crystal; space group; measured; functional; remark; result
beta-ZrNiH; Cmcm, No. 63; volume 11.76 Å³/atom (diffraction); DFT-r2SCAN; -; volume 11.4 Å³/atom
BiCl₃; Pnma, No. 62; -; r2SCAN+D4; -; lattice energy 118.2 kJ/mol
CsBeAs; C2/m, No. 12; -; HSEsol; -; calculated band gap 2.13 eV
NaLiThN₂; P3̄m1, No. 164; -; DFT-r2SCAN; -; volume 14.4 Å³/atom
La₄Co₃TiO₁₂; P1̄, No. 2; -; r2SCAN+U; -; "largest atomic moment 2.89 μB; magnetisation 0.05 T"
Li2NiH6; P-3m1; -; DFT-r2SCAN; -; formation energy -0.21 eV/atom
Ba2ZnF6; I4/mmm; -; r2SCAN0; -; volume 14.9 Å³/atom
Ni₃Mn₄O₈; R3̄m, No. 166; -; r2SCAN+U; -; "density 5.56 g/cm³; energy above competing phases 46 meV/atom"
SrNb₂O₆; Pbcn, No. 60; -; DFT-r2SCAN; -; net magnetic moment 0.00 μB/atom
Ti₁₃Al₃H₄; Im3̄m, No. 229; -; DFT-r2SCAN; -; "density 4.31 g/cm³; energy above competing phases 22 meV/atom; cohesive energy 4.37 eV/atom; states at Fermi level 0.72 per eV per atom"
CuBe₃AlSe₅; P1, No. 1; -; r2SCANh; -; "calculated least direct gap 3.32 eV; density 4.52 g/cm³"
GdAuSn; F-43m; -; DFT-r2SCAN; -; "energy given off on taking up O2 9.10 eV per molecule; mass that the first step takes up as O2 5.1 %"
KFeF₄; Pnma, No. 62; -; r2SCAN+U+rVV10; -; net magnetic moment 0.00 μB/atom
Tl₂Pb₂Te₃; I4̄, No. 82; -; DFT (LDA); -; calculated band gap 0.06 eV
BaNi₂F₆; Fm3̄m, No. 225; -; DFT-r2SCAN; -; volume 14.1 Å³/atom
KAg₂PbTe₄; I4mm, No. 107; -; DFT-r2SCAN; -; "density 6.68 g/cm³; energy above competing phases 41 meV/atom; cohesive energy 2.72 eV/atom; states at Fermi level 0.23 per eV per atom"
BaCaZnP₂; Cmc2₁, No. 36; -; LAK; -; formation energy -1.13 eV/atom
Tl₂ZnSnSe₄; I4̄2m, No. 121; -; PBEsol, harmonic; -; "lowest optical phonon at Γ (negative if imaginary) by PBEsol 21 cm⁻¹; highest phonon at Γ without the LO shift by PBEsol 243 cm⁻¹; lowest phonon among the waves that double the cell (negative if imaginary) by PBEsol 14 cm⁻¹; most imaginary phonon (negative, or 0 if there is none) by PBEsol 0 cm⁻¹; top of the phonon spectrum by PBEsol 243 cm⁻¹; mean phonon frequency by PBEsol 104 cm⁻¹"
La2YZr2Si4; P21/c; -; DFT-r2SCAN; -; "shear modulus 57 GPa; Young's modulus 142 GPa"
CdSe; Fm-3m; CdSe (P63mc): shear modulus 15.3 GPa, Young's modulus 50 GPa; DFT-r2SCAN; -; "shear modulus 34 GPa; Young's modulus 88 GPa"
TlY₂CoO₅; Immm, No. 71; -; DFT-r2SCAN; -; net magnetic moment 0.00 μB/atom
ZrNBr; R3̄m, No. 166; -; DFT-r2SCAN; -; net magnetic moment 0.00 μB/atom
CaAlOsO₅; C2/c, No. 15; -; DFT-r2SCAN; -; "largest atomic moment 1.22 μB; magnetisation 0.00 T; lead of parallel spins over the best other order -194 meV per magnetic atom"
NiBe₂; P6₄22, No. 181; -; DFT-r2SCAN; -; formation energy -0.31 eV/atom
NaBF4; P3121; NaBF4 (Cmcm): formation enthalpy -1844 kJ/mol (298.15 K, National Bureau of Standards critical evaluation of thermochemical measurements); DFT-PBE; -; formation energy -2.94 eV/atom
K₃NiF₆; I4/m, No. 87; -; r2SCAN+U; the magnetic order is undecided; net magnetic moment 0.10 μB/atom
V2BeP; Pmn21; -; DFT-r2SCAN; -; volume 11.3 Å³/atom
BeMn₄Se₅; I4̄, No. 82; -; r2SCAN+rVV10; -; "largest atomic moment 4.22 μB; magnetisation 0.00 T; lead of parallel spins over the best other order -130 meV per magnetic atom"
Lu₂U₄O₁₃; C2/m, No. 12; -; DFT-r2SCAN; -; "density 11.04 g/cm³; cohesive energy 7.10 eV/atom"
SbSCl; Pnma, No. 62; -; r2SCAN+rVV10; -; formation energy -0.69 eV/atom
YPtSn; P6̄m2, No. 187; -; DFT-r2SCAN; -; "density 10.06 g/cm³; energy above competing phases 96 meV/atom; cohesive energy 5.44 eV/atom; states at Fermi level 0.43 per eV per atom"
MnCoGe₂; Pmn2₁, No. 31; -; DFT-PBE; -; net magnetic moment 0.69 μB/atom